α-Ta2C (P-3m1) by LDA (remark: without LO-TO splitting) → highest zone-center phonon 677 cm⁻¹
In2PAs (R-3m) by PET-OMat-S (machine-learned potential) (remark: without LO-TO splitting) → highest zone-center phonon 180 cm⁻¹
CdHgSSe (P3m1) by PBEsol (remark: without LO-TO splitting) → highest zone-center phonon 256 cm⁻¹
Ca2PI (R-3m), at 8 GPa by PBEsol (remark: without LO-TO splitting) → highest zone-center phonon 303 cm⁻¹
ScGaAlN3 (I4mm), under +3% shear between [110] and [001] by PBEsol (remark: without LO-TO splitting) → highest zone-center phonon 711 cm⁻¹
LaZn5 (P6/mmm) by PBEsol (remark: without LO-TO splitting) → highest zone-center phonon 222 cm⁻¹
fluorite-type platinum dialuminide (Fm-3m), +3% biaxial strain parallel to (110) by PBE+rVV10L (remark: without LO-TO splitting) → highest zone-center phonon 291 cm⁻¹
LaCu2 (P6/mmm), at 10 GPa by PBEsol (remark: without LO-TO splitting) → highest zone-center phonon 219 cm⁻¹
CdPt (P-6m2) by PBEsol (remark: without LO-TO splitting) → highest zone-center phonon 188 cm⁻¹
B2AlN3 (P3m1) by PET-OMAD-S (machine-learned potential) (remark: without LO-TO splitting) → highest zone-center phonon 1148 cm⁻¹
CaCN2 (R-3m), on the lattice of CdCN2 by LDA (remark: without LO-TO splitting) → highest zone-center phonon 2179 cm⁻¹; vs experiment: unstrained CaCN2 (R-3m): highest zone-centre phonon 2031 cm⁻¹ (powder, IR absorption)
GaAl2P2As (I-4m2) by BLYP+D3 (remark: without LO-TO splitting) → highest zone-center phonon 436 cm⁻¹
Ga2InP3 (P3m1) by PBEsol (remark: without LO-TO splitting) → highest zone-center phonon 369 cm⁻¹
MgAgAs-type TiPtGe, 6 GPa by PBEsol (remark: without LO-TO splitting) → highest zone-center phonon 265 cm⁻¹
fluorite-type purple plague by PET-OMAD-S (machine-learned potential) (remark: without LO-TO splitting) → highest zone-center phonon 260 cm⁻¹
Nb2BAs (P63/mmc) by PET-OMAD-S (machine-learned potential) (remark: without LO-TO splitting) → highest zone-center phonon 611 cm⁻¹